Simulation summary

Crystal; Symmetry; Functional; Remark; Result; expt.
Y₂Ru₃Ga (0001); R3̄m, rhombohedral; RPBE; -; RPBE ΔE_ads(*N) -1.52 eV; -
Zn3N2; P63mc; hybrid DFT (HSE06); -; computed band gap 0.58 eV; Zn3N2 (cubic anti-bixbyite, Ia-3): band gap = 1.15 eV (film, optical transmittance and reflectance)
Cs2Ga2O(BO3)2; P21/c; DFT (r2SCAN); -; ΔE_f -2.33 eV atom⁻¹; -
HgCdGeS₄ (0 1 0); Pc, monoclinic; r²SCAN+rVV10; -; "semilocal EA 4.51 eV; ionization potential (semilocal DFT) 6.34 eV"; -
Lu15AgTi16O56; C2/m; hybrid DFT (HSE06); -; computed band gap with SOC 1.99 eV; -
Li₃Rh₄AgCd₄Sn₄ (1 1 0); P4̄3m, cubic; DFT (r2SCAN); on the LiRh2AgCd2Sn2 side of (110), next to Rh; "E_a(H₂* dissociation, r2SCAN) 0.03 eV; E_TS(H₂ dissociation, r²SCAN) -0.31 eV; r2SCAN dissociative adsorption energy of H₂ (adjacent fragments) -0.51 eV"; -
ZrTiIn₂Si₃Te; Cmcm, orthorhombic; r²SCAN+rVV10; -; compression modulus 65 GPa; -
InGa2AlO6; Pna21; G0W0@r²SCAN; -; one-shot GW band gap 4.94 eV; -
BaScGa (202̄1); P6̄2m, hexagonal; DFT-PBEsol; -; surface formation energy 0.66 J m⁻²; -
Hf₃ZrN₂; C2/m, monoclinic; DFT (r2SCAN); -; "modulus of rigidity (G) 99 GPa; tensile modulus 251 GPa"; -
Al₂Cr₃O₁₂; R3̄, rhombohedral; DFT (r2SCAN); -; "mass density 2.82 g/cm^3; signed distance to the hull of all other phases (positive above) -46 meV/atom; atomisation energy per atom 5.25 eV atom⁻¹"; -
Pa₄N₅Te₃; P4/nmm, tetragonal; DFT (r2SCAN); -; "mass density 9.96 g/cm^3; signed distance to the hull of all other phases (positive above) -9 meV/atom; atomisation energy per atom 6.42 eV atom⁻¹; density of states at the Fermi energy 0.27 per eV per atom"; -